Within DFT (PBE), ordered W0.5Mo0.5O2 (space group Cmmm, No. 65) (-1.5% uniaxial strain along [010]) is found to have a V/N of 11.1 Å^3/atom. AlAs3Ga2InSb (space group Pmm2, No. 25) was studied in GFN1-xTB (tight binding), where its V/N equals 24.6 Å^3/atom. Within SevenNet-0 (machine-learned potential), HfSnSiGeO8 (space group I-4m2) is found to have a V/N of 11.5 Å^3/atom. As measured, unstrained TaCo3 (Pm-3m) has a volume of 12.36 Å³/atom (diffraction). Within EAM (force field), L12 TaCo3 (space group Pm-3m) (+3% biaxial strain in the (111) plane) is found to have a V/N of 12.8 Å^3/atom. Within DFT (PBEsol), Cl3K2Na (space group P-3m1, No. 164) is found to have a V/N of 27.4 Å^3/atom. When PbSe (Fm-3m) at ambient pressure is measured, the volume is 28.71 Å³/atom (diffraction). Within GFN1-xTB (tight binding), rock-salt PbSe (space group Fm-3m, No. 225) (at 2 GPa) is found to have a V/N of 25.5 Å^3/atom. Within DFT (r2SCAN), KRbCd2O3 (space group R-3m) (at 2 GPa) is found to have a V/N of 23.9 Å^3/atom. BFeNi (space group Fmmm, No. 69) (-2% biaxial strain in the (010) plane) was studied in MACE-MPA-0 (machine-learned potential), where its V/N equals 8.7 Å^3/atom. Within SevenNet-0 (machine-learned potential), Hf3O8Si (space group C2/m, No. 12) is found to have a V/N of 11.5 Å^3/atom. N4Nb2TaZr (space group R-3m, No. 166) was studied in MACE-MPA-0 (machine-learned potential), where its V/N equals 11.3 Å^3/atom. Within DFT-LDA, MoS3TeTi (space group P3m1, No. 156) is found to have a V/N of 18.9 Å^3/atom. Within DFT (PBE), ordered GaAs0.75Sb0.25 (space group Cm, No. 8) is found to have a V/N of 25.5 Å^3/atom. As measured, SnO2 (P42/mnm) has a volume of 11.97 Å³/atom (diffraction). Within DFT (PBEsol), alpha-PbO2-type SnO2 (space group Pbcn) is found to have a V/N of 12.0 Å^3/atom. Within DFT (PBE), FLi2 (space group P-3m1, No. 164) is found to have a V/N of 12.3 Å^3/atom. C3Ge2Si3Sn2 (space group P3m1, No. 156) was studied in vdW-DF-C09, where its V/N equals 16.5 Å^3/atom. Within DFT (PBE), Au4MnO4 (space group I-42m, No. 121) (-0.75% uniaxial strain along [001]) is found to have a V/N of 16.3 Å^3/atom. InGa3P4 (space group R3m) (+2.4% biaxial strain in the (11-20) plane) was studied in GFN1-xTB (tight binding), where its V/N equals 23.9 Å^3/atom. In experiments on unstrained TiN (Fm-3m), the volume is 9.51 Å³/atom (diffraction). rock-salt TiN (space group Fm-3m) (-1% uniaxial strain along [001]) was studied in GFN1-xTB (tight binding), where its V/N equals 9.1 Å^3/atom. Experiment gives unstrained Br3CdCs (P63mc) a volume of 34.87 Å³/atom (293 K, diffraction). CsNiCl3-type Br3CdCs (+1% uniaxial strain along [0001]) was studied in PBE+D3(BJ), where its V/N equals 34.8 Å^3/atom. FeCr2Ge2O8 (space group P21/c) was studied in PBE+U, where its V/N equals 11.7 Å^3/atom. KLi4NbO5 (space group P-1) (+1.5% biaxial strain in the (001) plane) was studied in PET-OMAD-S+D3(BJ) (machine-learned potential), where its V/N equals 10.5 Å^3/atom. Ba2FeO6Ta (space group P4/mmm, No. 123) was studied in DFT-LDA, where its V/N equals 12.6 Å^3/atom. Experiment gives HfN (Fm-3m) a volume of 11.53 Å³/atom (diffraction). Within DFT (PBE), rock-salt HfN is found to have a V/N of 11.8 Å^3/atom. Within DFT (PBEsol), Mo6NiSe8 (space group R-3, No. 148) is found to have a V/N of 18.9 Å^3/atom.